Simulation summary

TiTaMo (space group C2/m) was studied in DFT-r2SCAN, where its V/N equals 16.7 Å³ per atom. The (12-32) face of Li6PdZn2 (space group R-3m) was studied in DFT-r2SCAN, where its surface formation energy equals 0.73 J/m2. Within DFT-r2SCAN, bismuth indate (space group Pna21) is found to have a magnetic moment of 0.00 μB/atom. Zr2Mn4P3 (space group Amm2) was studied in DFT-r2SCAN, where its V/N equals 14.9 Å³ per atom. Experiment gives Rh2Al9 (P21/c) a volume of 16.11 Å³/atom (diffraction). Rh2Al9 (space group P21/c) was studied in DFT-r2SCAN, where its V/N equals 15.9 Å³ per atom. Within DFT-r2SCAN, the (010) face of Zr2TiC2 (space group C2/m) is found to have a surface formation energy of 2.29 J/m2. Within DFT-r2SCAN, HoFeAl5 (space group P4/mmm) (remark: 4f levels left out) is found to have a calculated band gap of 0.00 eV. Experimentally, Ta4AlC3 (P63/mmc) has a density of 13.2 g/cm³ (β (413 MAX phase), theoretical density from lattice parameters). Within OFR2, Ta4AlC3 (space group P63/mmc) is found to have a mass per unit volume of 12.86 g cm⁻³ and a DOS at E_F of 0.34 per eV per atom. Within DFT-r2SCAN, the (210) surface of Co2GeP (space group P21/c) (no spin) is found to have a surface formation energy of 1.75 J/m2. Experiment gives AgGaSe2 (I-42d) a band gap of 1.8 eV. chalcopyrite AGSe was studied in DD-r2SCANH with spin-orbit coupling, where its calculated band gap equals 1.57 eV. Within DFT-r2SCAN, the (01-12) face of magnesium metastannate (space group R3c) (remark: may be polar) is found to have a surface formation energy of 1.87 J/m2. CaMgAg (space group Pnma) was studied in DFT-r2SCAN, where its V/N equals 24.8 Å³ per atom. Within DFT-r2SCAN, TiMoB2 (space group Amm2) is found to have a formation energy per atom of -0.86 eV/atom. Ag2HgSiSeS3 (space group Cm) was studied in DFT-r2SCAN, where its mass per unit volume equals 5.56 g cm⁻³, its energy above the lowest-energy combination of other phases equals 29 meV/atom and its E_coh equals 3.17 eV/atom. Within diffusion Monte Carlo on cohesion (with LDA's fixed nodes, against r2SCAN), Sr5CaO6 (space group C2/m) is found to have a change in cohesive energy on going from DFT to diffusion QMC of -0.04 eV/atom. Within DFT-r2SCAN, the (010) face of MgAlON (space group Pca21) is found to have a surface formation energy of 1.44 J/m2. Within DFT-r2SCAN, the (10-10) face of Fe6Ga2B (space group P-62m) is found to have a surface formation energy of 1.82 J/m2. CaFe2Si4O12 (space group C2) (transition: Néel) was studied in HSE06 fit to orders, where its paramagnetic Curie temperature θ_p by energy-mapping analysis with HSE06 equals -34 K. Within r2SCAN+rVV10, CdPdSeO6 (space group P-31c) is found to have a magnetic moment of 0.00 μB/atom. Within diffusion Monte Carlo on cohesion (with LDA's fixed nodes), RbScO2 (space group P63/mmc) is found to have an atomisation energy per atom calculated with diffusion QMC of 5.53 eV/atom. AgZnAl (space group P3m1) was studied in the RPA on formation and cohesion (on r2SCAN's orbitals), where its RPA atomization energy per atom equals 2.38 eV/atom and its random-phase-approximation (RPA) formation energy equals -0.02 eV/atom. Measurements on AlN (F-43m) find a band gap of 5.4 eV (zincblende, indirect). zinc-blende aluminum nitride was studied in HSE06, without spin-orbit coupling, where its calculated bandgap of the PV cell absorber equals 4.56 eV. aluminum tetraoxycarbide (space group Cmc21) was studied in DFT-HSE06, where its calculated minimum vertical gap between the valence and conduction bands equals 5.34 eV. Sr3MnTiO7 (space group I4mm) was studied in DFT-r2SCAN, where its magnetic moment equals 0.00 μB/atom.